DFT results

Formula  Symmetry  System  Method  Remark  Result  measured
monoclinic Sn2ZrS6  #12  two-dimensional (2D) nanosheet, 2 layers  rev-vdW-DF2  -  ionisation energy 6.74 eV  -
Sn3Si5  R3  -  r²SCAN  -  volume 22.8 Å3/atom  -
monoclinic ordered In0.4Ga0.6Sb  #8  neutral In vacancy defect (Vac_In) (site 2 of 2), 30-atom cell  PBEsol+D3(BJ)  doubtful: the moment doesn't fit the electron count, so bands are partly filled on this k-mesh  net μ_spin per cell 0.541 μB; largest atomic spin magnetic moment 0.094 μB  -
rhombohedral CrCl3  R-3  -  optB88-vdW  -  calculated E_gap 1.66 eV  optical gap 1.76 eV (single crystal, low-temperature absorbance)
3R-RhCuO2 (10-10) surface  -  4.4 Å film  GGA-PBEsol  -  average nearest-neighbor distance ⟨dNN⟩ 1.839 angstrom; slab thickness d between the centres of the outermost atoms 3.259 angstrom; separation of the closest pair of atoms 1.752 angstrom  -
Cu2InAlO4  C2/m  -  GGA-PBEsol  -  Hill-averaged shear modulus GH 52.01 GPa; Young's modulus E in the Hill approximation 140.8 GPa; ν_VRH 0.354; polycrystalline longitudinal sound velocity 6.252 km s⁻¹; transverse acoustic velocity vT in polycrystalline form 2.972 km s⁻¹  -
1T-hafnium disulfide  #164  two-dimensional (2D) nanosheet, 1 layer  PBE0@PBE  -  ionisation energy 7.28 eV  -
monoclinic ordered LuTa0.5Nb0.5O4  #3  -  MACE-MPA-0 (machine-learned potential)  -  transverse acoustic velocity vT in polycrystalline form 2.527 km s⁻¹; Debye temperature ΘD from the average sound velocity 361.0 K  -
trigonal Ge2Sb2S5  #164  two-dimensional (2D) nanosheet, 2 layers  rev-vdW-DF2  -  conduction band minimum below the vacuum level 5.10 eV  -
orthorhombic AlGa2As2Sb  #44  neutral As vacancy defect (Vac_As) (next to 2 Al and 2 Ga), 30-atom cell, from the pure elements  GGA-PBE  doubtful: it includes the strain energy of another functional's geometry  E_f 3.06 eV  -
cubic PbAu2  #227  Bi at the Pb position (Bi_Pb), 1 in 8  r²SCAN  -  cell length a 8.045 angstrom; mean distance between the dopant and its 16 nearest neighbours 3.367 angstrom; change in cell volume per atom 0.000 %  -
monoclinic ordered Bi2S1.5Te1.5  #8  two-dimensional (2D) nanosheet, 2 layers  r2SCAN+rVV10  doubtful  conduction band minimum below the vacuum level 4.31 eV  -
monoclinic ordered HgS0.5Se0.5 (0 1 0) surface  #8  10.6 Å film  HSE  -  conduction band minimum below the vacuum level 4.52 eV  -
rhombohedral GaLiAsI (11-20) surface  #160  10.4 Å film  GGA-PBE  -  calculated E_gap 1.05 eV  -
trigonal ordered W0.25Mo0.75Se0.5Te1.5  #156  -  GLLB-SC  -  calculated maximum gap around the Fermi energy 0.287 eV; calculated HOMO-LUMO gap 0.287 eV  -
CaZn2As2  P-3m1  (10-11) surface, 9.7 Å film  r2SCAN+rVV10  -  conduction band minimum below the vacuum level 3.88 eV  -
titanium monosulfide  -  (11-20)-oriented slab, about 8 Å thick  GGA-PBE  -  cell length a 3.221 angstrom; lattice parameter b 5.661 angstrom; average nearest-neighbor distance ⟨dNN⟩ 2.429 angstrom; thickness d from the bottommost to the topmost atom 6.899 angstrom  -
monoclinic ordered InTe0.125S0.125Se0.75  #8  neutral Se vacancy defect (Vac_Se) (site 2 of 6), 32-atom cell  PBE+D3(BJ)  -  average outward relaxation of the first-neighbor shell around the defect -0.269 angstrom; greatest distance moved by any host atom 0.299 angstrom  -
tetragonal titanium dioxide  #87  Hf at the Ti position (Hf_Ti), 1 in 12  revPBE  -  calculated maximum gap around the Fermi energy 1.732 eV; calculated HOMO-LUMO gap 1.732 eV  undoped TiO2 (anatase, I41/amd): band gap 3.14 eV (powder, single-beam photoacoustic spectroscopy)
TaReSi4  P-1  -  GGA-PBEsol  -  calculated E_gap 0.00 eV  -
rhombohedral ordered K0.5Li0.5TaO3  #146  -  mBJ  -  mh* (harmonic average over directions) 1.880 m_0  -
orthorhombic Al2InAs2Sb  #44  -  GGA-PBEsol  -  electron effective mass m* 0.06 m_0  -
Na8TiSn3O12  C2  -  GGA-PBEsol  -  density ρ 4.550 g cm⁻³; average nearest-neighbor distance ⟨dNN⟩ 2.137 angstrom; cell length a 5.493 angstrom; lattice parameter b 9.524 angstrom; lattice parameter c 11.04 angstrom; β angle of the conventional unit cell 99.71 deg  -
cubic ordered Mg0.125Zn0.875O  #225  -  GGA-PBE  -  calculated E_gap 1.16 eV  -